Calculated properties

PBE run on Ca3NSb (space group Pm-3m), +3.6% uniaxial strain along [001] finished: strain energy per atom = 9.563 meV/atom, applied uniaxial stress (σ > 0 for tension) = 3.560 GPa
PBE run on NiCl (space group Fm-3m) finished: average DOS within approximately ±0.2 eV of the Fermi level = 0.809 states/eV per atom, avg. Fermi velocity v_F = 2.939 10⁵ m/s, spin polarization P close to the Fermi level = -99.48 %, maximum local spin moment = 0.900 μB
PBEsol run on Ni2AgSn (space group Fm-3m) finished: formation enthalpy = -0.09 eV atom⁻¹
PET-OMAD-S (machine-learned potential) run on HfTiCN (space group P3m1) finished: frequency of the lowest Γ-point optical mode (negative values denote imaginary frequencies) = 136.3 cm-1
optB86b-vdW run on FeSi-type PtAl finished: V/N = 14.7 Å³ per atom
PET-OMAD-S (machine-learned potential) run on NaN3 (space group R-3m), -0.8% biaxial strain in the (0001) plane finished: V/N = 14.5 Å³ per atom
PET-OMat-S (machine-learned potential) run on rocksalt calcium monotelluride finished: V/N = 32.8 Å³ per atom [expt.: volume 31.93 Å³/atom (diffraction)]
PBEsol run on TaW2 (space group I4/mmm) finished: average DOS within approximately ±0.2 eV of the Fermi level = 0.387 states/eV per atom, avg. Fermi velocity v_F = 8.065 10⁵ m/s, VRH shear modulus G = 128.8 GPa, polycrystalline Young's modulus (Hill) = 335.9 GPa, ν_H = 0.303, longitudinal wave velocity of the polycrystalline aggregate = 4.944 km s⁻¹
GW (G0W0 from PBEsol) run on B2PSb (space group P-4m2) finished: calculated lowest direct band-gap energy E_dir = 1.159 eV
PBEsol run on zincblende indium monophosphide (space group F-43m), +1.5% [001] uniaxial strain finished: ν_H = 0.289, longitudinal wave velocity of the polycrystalline aggregate = 4.779 km s⁻¹, polycrystalline transverse sound velocity = 2.602 km s⁻¹, θ_D from the mean sound velocity = 293.8 K [expt.: unstrained InP (F-43m): Poisson's ratio 0.292 (isotropic average of measured elastic constants), longitudinal speed of sound 5.13 km/s; unstrained InP (zincblende, F-43m): transverse speed of sound 3.103 km/s (300 K, one of two shear modes), Debye temperature 321 K (0 K)]
PET-MAD-S 1.6 (machine-learned potential) run on Na3As-type trisodium phosphide, +2% (0001) biaxial strain (remark: without LO-TO splitting) finished: ω_max(Γ) = 234 cm-1
PBEsol run on KO3Br (space group R3m) finished: direction-averaged hole mass m_h (harmonic mean) = 1.353 m_e
LDA run on In2AlAs3 (space group P-3m1) finished: single-crystal elastic constant C33 = 105.2 GPa, single-crystal elastic constant C44 = 43.47 GPa, ν_H = 0.339, longitudinal wave velocity of the polycrystalline aggregate = 4.306 km s⁻¹, polycrystalline transverse sound velocity = 2.127 km s⁻¹, θ_D from the mean sound velocity = 259.4 K
GW (G0W0 from PBE) run on tetragonal strontium acetylide finished: calculated bandgap = 3.53 eV
PBEsol run on AlB2-type zirconium boride finished: V/N = 10.1 Å³ per atom [expt.: volume 10.18 Å³/atom (diffraction)]
PBEsol run on cubic tantalum(IV) carbide, +2.4% [001] uniaxial strain finished: room-temperature resistivity = 17.3 micro-ohm cm [expt.: unstrained TaC (fcc, Fm-3m): resistivity 30 μΩ cm (293 K)]